Simulation summary

[PET-OMAD-S (machine-learned potential)] PtB (platinum monoboride) (space group P4/nmm, no. 129) (remark: doubtful: it relaxed to a cell whose proportions differ from the given one's by over 8%): volume = 11.6 Å³/atom [expt.: PtB (P63/mmc): volume = 9.91 Å³/atom (diffraction)]
[LDA] Mo2IrRh (space group P4/mmm): formation energy = -0.27 eV/atom
[PBEsol] SnInTlMgS₄ (space group I222, no. 23): formation energy = -0.61 eV/atom
[r²SCAN] IrMo₅ (space group Cmmm, no. 65): formation energy = 0.08 eV/atom